DFT results

| formula | symmetry | case | method | remark | result | measured |
|---|---|---|---|---|---|---|
| Ni4CoSi10 | No. 139 | -3% uniaxial strain along [100] | SevenNet-l3i5 (machine-learned potential) | - | atomic volume 13 Å³ per atom | - |
| ScB7N8 | P-6m2 | - | PBE+D3(BJ) | - | mass density 2.443 g/cc; average nearest-neighbor distance ⟨dNN⟩ 1.552 Å; unit-cell parameter a 2.689 Å; unit-cell edge length c 25.27 Å; mean Sc-site bond distance (CN = 3) 1.552 Å | - |
| AlBi2CuSe5 | No. 156 | - | PBE+D3(BJ) | - | mass density 7.013 g/cc; average nearest-neighbor distance ⟨dNN⟩ 2.662 Å; unit-cell parameter a 3.968 Å; unit-cell edge length c 15.69 Å; mean Al-site bond distance (CN = 6) 2.668 Å | - |
| ordered Cd0.25Zn0.75O | No. 115 | - | DFT-PBEsol | - | calculated minimum direct energy gap 0.173 eV | Cd0.25Zn0.75O (alloy, P63mc): band gap = 2.46 eV (film, near-band-edge luminescence) |
| ordered Al0.5Ga0.5 | No. 123 | - | DFT-r2SCAN | without LO-TO splitting | top zone-centre optical mode 257 1/cm | - |
| MoWHf2Si8 | No. 35 | - | DFT-PBEsol | - | heat of formation -0.5 eV per atom | - |
| Ni3PdGe2Si2 | No. 6 | - | DFT-PBE | - | mass density 7.315 g/cc; average nearest-neighbor distance ⟨dNN⟩ 2.349 Å; unit-cell parameter a 5.392 Å; cell length b 3.451 Å; unit-cell edge length c 5.905 Å; conventional unit cell angle β 90.53 degrees | - |
| 3C-silicon carbide | No. 216 | -1.5% uniaxial strain along [001], other dimensions held | PET-OMAD-S (machine-learned potential) | without LO-TO splitting | top zone-centre optical mode 798 1/cm | unstrained SiC (3C (zinc blende), F-43m): highest zone-centre phonon = 797.5 cm⁻¹ (292 K, FTIR reflectance) |
| MoTi3Si3Ge | No. 6 | - | PET-MAD-S 1.6 (machine-learned potential) | - | atomic volume 15 Å³ per atom | - |
| nickel monosulfide | No. 225 | - | PBE+D2 | - | atomic volume 13 Å³ per atom | NiS (R3m): volume = 13.96 Å³/atom (diffraction) |
| ordered In0.75Ga0.25Se | - | freestanding sheet, +4% biaxial strain in its plane | HSE06@PBE | - | calculated minimum direct energy gap 1.755 eV | - |
| Ti2Ir3Pt3B2 | P4mm | - | DFT-r2SCAN | - | heat of formation -0.5 eV per atom | - |
| TiGeO4 | No. 65 | +1.6% biaxial strain in the (001) plane, other dimensions held | GW (G₀W₀@PBE) | - | calculated electronic band gap 2.7 eV | - |
| ordered Ge0.375Si0.625 | No. 156 | +3.38% shear strain between [1-100] and [0001] | GW (G₀W₀@PBE) | - | calculated electronic band gap 0.8 eV | - |
| Al4Ni15Ge | No. 123 | - | DFT-PBEsol | - | calculated electronic band gap 0.0 eV | - |
| monoclinic soda ash | - | -2.4% biaxial strain in the (001) plane | PBE0@PBE | - | calculated minimum direct energy gap 6.538 eV | - |
| Cd5PbSe5Te | No. 8 | - | DFT-PBEsol | - | mean Pb-site bond distance (CN = 4) 2.892 Å | - |
| ordered Sn0.25Ge0.375Si0.375 | No. 6 | - | DFT-PBE | - | lowest zone-center optical phonon frequency (negative if imaginary) 44.34 1/cm | - |
| ordered Sn1.5Si0.5C | No. 156 | +1.2% biaxial strain in the (0001) plane | DFT-r2SCAN | - | density of states within about 0.2 eV of the Fermi energy 0.276 states/eV per atom | - |
| Mg4SSeTe2 | No. 111 | - | DFT (LDA) | - | atomic volume 28 Å³ per atom | - |
| Bi2AlSc | No. 166 | - | DFT-PBE | - | mass density 7.506 g/cc; average nearest-neighbor distance ⟨dNN⟩ 2.984 Å; unit-cell parameter a 4.135 Å; unit-cell edge length c 21.95 Å; mean Bi-site bond distance (CN = 6) 3.009 Å | - |
| GeO2 | Pccn | +4.5% biaxial strain in the (001) plane | LAK | - | calculated electronic band gap 3.6 eV | unstrained GeO2 (amorphous): optical gap = 5.6 eV (absorption edge, fused glass) |
| Ge9Si5 | R3m | +0.8% biaxial strain in the (0001) plane | DFT-PBEsol | - | atomic volume 22 Å³ per atom | - |
| CSi3O8 | No. 160 | - | DFT (LDA) | - | average electron effective mass 0.70 m0 | - |
| spinel Cr2ZnSe4 | - | - | DFT-PBEsol | - | mass density 5.700 g/cc; average nearest-neighbor distance ⟨dNN⟩ 2.458 Å; unit-cell parameter a 10.42 Å; mean Cr-site bond distance (CN = 6) 2.503 Å | density = 5.49 g/cm³ (spinel, pycnometric), a = 10.443 Å (cubic) |
| Zn3HgSeSTe2 | No. 8 | - | PET-OMat-S (machine-learned potential) | - | Voigt–Reuss–Hill shear modulus 20.76 GPa; Young's modulus E in the Hill approximation 54.04 GPa; isotropic Poisson ratio (VRH) 0.301; longitudinal wave velocity of the polycrystalline aggregate 3.548 km/s; polycrystalline transverse sound velocity 1.891 km/s; θD^el 209.0 K | - |
| Ba4Ti2PtO10 | Cmce | +3% uniaxial strain along [010], other dimensions held | PET-MAD-S 1.6 (machine-learned potential) | - | strain energy 6.263 meV/atom; axial stress under uniaxial loading (tensile positive) 4.203 GPa | - |
| CoNiSi4 | I41/amd | -0.8% uniaxial strain along [110] | MACE-MPA-0 (machine-learned potential) | - | strain energy 0.503 meV/atom; axial stress under uniaxial loading (tensile positive) -1.540 GPa | - |
| ZrHfSrBaO6 | No. 131 | - | SevenNet-l3i5 (machine-learned potential) | - | heat of formation -3.3 eV per atom | - |
| Ge3S2Se | No. 164 | - | DFT (LDA) | - | atomic volume 19 Å³ per atom | - |
| ZrNbN2 | P4/mmm | - | LAK | - | density of states within about 0.2 eV of the Fermi energy 0.433 states/eV per atom; Fermi-surface average of vF 8.319 10⁵ m/s | - |
| cubic perovskite strontium titanium oxide | - | +4.5% biaxial strain in the (001) plane | DFT-PBE | - | atomic volume 13 Å³ per atom | unstrained SrTiO3 (Pm-3m): volume = 11.91 Å³/atom (diffraction) |